Lattice constant a: calculated and measured

Tl3PO4 (P63): calculated: DFT (r2SCAN) 8.527 Å; hybrid DFT (HSE06) 8.808 Å | expt.: 8.369 Å; 8.355 Å (hexagonal)
L12 LaPb3 (Pm-3m): calculated: DFT-PBE 4.978 Å; DFT (r2SCAN) 4.948 Å | expt.: 4.893 Å (cubic); 4.941 Å (diffraction); 4.903 Å (ordered Cu3Au type)
KHF2 (I4/mcm): calculated: DFT (LDA) 5.462 Å | expt.: 5.67 Å (tetragonal); 5.668 Å (X-ray diffraction); 5.681 Å (tetragonal); 5.68 Å (F5_2 type)
ZnSnO3 (R3c): calculated: DFT-PBE 5.35 Å | expt.: 5.262 Å (powder)
Fe3S4 (R-3m): calculated: rVV10 3.271 Å | expt.: 3.47 Å (smythite)
CsAlF4 (P-62m): calculated: DFT (r2SCAN) 9.468 Å | expt.: 9.5 Å (CsCrF4 type)
Ru9Zn7Sb8 (Fm-3m): calculated: DFT (r2SCAN) 11.9 Å | expt.: 11.906 Å (293 K, diffraction)
Ba3Zn3P2TeO14 (P321): calculated: DFT-PBE 8.625 Å | expt.: 8.474 Å (293 K, diffraction)
Ti2Ag (I4/mmm): calculated: PBE0 2.945 Å; hybrid DFT (HSE06) 2.943 Å; DFT (LDA) 2.847 Å; DFT (r2SCAN) 2.936 Å; DFT-PBE 2.936 Å | expt.: 2.95 Å (MoSi2 type (C11b)); 2.96 Å (MoSi2 type (C11b), converted to the accepted unit cell)
cubic double perovskite Ba2CaOsO6: calculated: DFT-PBE 8.44 Å; DFT-PBEsol 8.344 Å; DFT (LDA) 8.236 Å | expt.: 8.362 Å (B-site ordered cubic double perovskite, powder, 280 K, Rietveld refinement)
TbSF (P4/nmm): calculated: DFT-PBEsol 3.754 Å | expt.: 3.81 Å (single crystal, 293 K, single-crystal X-ray diffraction)
Ca6GaN5 (P63/mcm): calculated: DFT-PBE 6.328 Å | expt.: 6.277 Å; 6.28 Å